Computed values

With PBE, we obtain for SrAl2PbO6 (P4/mmm) a V/N of 11 Å³ per atom.
Calculations on an ultrathin sheet of WTe2 (tungsten telluride) (in-plane εxx = εyy = +1%) with PBEsol yield an average nearest-neighbor distance ⟨dNN⟩ of 2.738 Å, a thickness between the outermost atoms of 4.142 Å, a minimum distance from W to its nearest neighbors of 2.698 Å and a maximum first-shell bond length around tungsten of 2.847 Å.
With PBE, we obtain for InBTeF4 (F-43m, no. 216) (with the lattice vectors of InBSeF4) (remark: doubtful) an average DOS within approximately ±0.2 eV of the Fermi level of 0.051 states/eV per atom.
Calculations on Ge5Si (P3m1, no. 156) (at 1.5 GPa) with Tersoff (force field) yield a V/N of 22 Å³ per atom.
With r2SCAN+SOC, we obtain for hcp Lu a V/N of 29 Å³ per atom. When Lu (P63/mmc) is measured, the volume is 29.50 Å³/atom (diffraction).
Calculations on an ultrathin sheet of ordered InTe0.25Se0.25S0.5 (+1% in-plane uniaxial strain perpendicular to the shortest lattice vector) with PBE yield a calculated bandgap of 1.3 eV.
Calculations on intermetallic Hf4AuAgAl6 (C2/m, no. 12) with MACE-MPA-0 (machine-learned potential) yield a V/N of 18 Å³ per atom.
Calculations on ordered Ta0.5Nb0.5MoP2 (Pmm2, no. 25) with MACE-MPA-0 (machine-learned potential) yield a shear modulus (VRH average) of 128.2 GPa and an aggregate Young's modulus Y (VRH) of 322.0 GPa.
With GW (G0W0@PBE), we obtain for SnSe2 (tin selenide) (Ibam, no. 72) a calculated direct gap Eg,dir of 2.264 eV. In experiments on SnSe2 (CdI2 type (C6), P-3m1), the smallest direct gap is 1.62 eV (direct transition, optical absorption).
With LDA, we obtain for A15 Mo3Si (Pm-3n, no. 223) (applied [110]–[001] shear of +3%) (remark: doubtful) an average DOS within approximately ±0.2 eV of the Fermi level of 0.489 states/eV per atom.
With optB88-vdW, we obtain for ordered Ba0.5Sr0.5Ti0.5Zr0.5O3 (F-43m, no. 216) ((001) in-plane biaxial strain of -1.6%) a calculated direct gap Eg,dir of 2.425 eV.
With PBE, we obtain for SrAl2HfO6 (strontium aluminum hafnium oxide) (Imm2, no. 44) a ΔEf of -3.0 eV atom⁻¹.
Calculations on fluorite-type CoSi2 (Fm-3m) with PET-OMat-S (machine-learned potential) (remark: without LO-TO splitting) yield a highest phonon wavenumber at q = 0 (without LO–TO splitting) of 342 cm-1.
Calculations on MnB2ZrO6 (R-3, no. 148) with PBEsol yield a maximum local spin moment of 4.400 μB.
With PET-MAD-S 1.6 (machine-learned potential), we obtain for merenskyite (PdTe2) (remark: doubtful: it includes the strain energy of another functional's geometry) a relative energy (pyrite phase = 0) of -65.94 meV atom⁻¹.
Calculations on orthorhombic BiF3 ((001) in-plane biaxial strain of +1%) with PET-OMAD-S+D3(BJ) (machine-learned potential) yield an energy relative to the unstrained structure of 1.215 meV atom⁻¹ and a half-trace of the in-plane stress tensor (compression negative) of 1.491 GPa.
With PBE, we obtain for Ti6V2C5 (titanium vanadium carbide) (R-3m, no. 166) a maximum local spin moment of 0.000 μB.
Calculations on CaPbTi2O6 (calcium lead titanium oxide) (P4mm, no. 99) with GLLB-SC yield a hole eff. mass (directional harmonic avg.) of 0.936 mₑ.
With rVV10, we obtain for AlBSb2 (P-6m2, no. 187) a volumetric mass density of 3.911 g/cm^3, an average nearest-neighbor distance ⟨dNN⟩ of 2.431 Å, a unit cell dimension a of 4.211 Å, a unit cell dimension c of 7.779 Å and an average Sb-site bond length (3 nearest neighbors) of 2.431 Å.
Calculations on intermetallic LaIn3 (Pm-3m, no. 221) with PBEsol yield an elastic constant C44 of 33.23 GPa, a Poisson's ratio (Voigt–Reuss–Hill average) of 0.269, an isotropic aggregate VP of 3.598 km/s, a transverse sound velocity vt of the polycrystalline aggregate of 2.022 km/s and a Debye temperature from elastic constants of 225.6 K. As measured, it has a Debye temperature of 194 K (calorimetric, specific heat at 1.5-4.2 K).
With r2SCAN, we obtain for TaZrSiN (R3m, no. 160) an average DOS within approximately ±0.2 eV of the Fermi level of 0.231 states/eV per atom and a mean Fermi velocity ⟨vF⟩ of 3.708 10⁵ m/s.
Calculations on β-BiFeO3 (Pnma) with revPBE yield a V/N of 13 Å³ per atom. As measured, BiFeO3 (R3c) has a volume of 12.48 Å³/atom (diffraction).
Calculations on Mg3ScAg4 (Im-3m) with PBE yield a total DOS at the Fermi energy of 0.624 states/eV per atom.
Calculations on 4H-Ge (at 3 GPa) with PBE0 yield a calculated direct gap Eg,dir of 1.320 eV.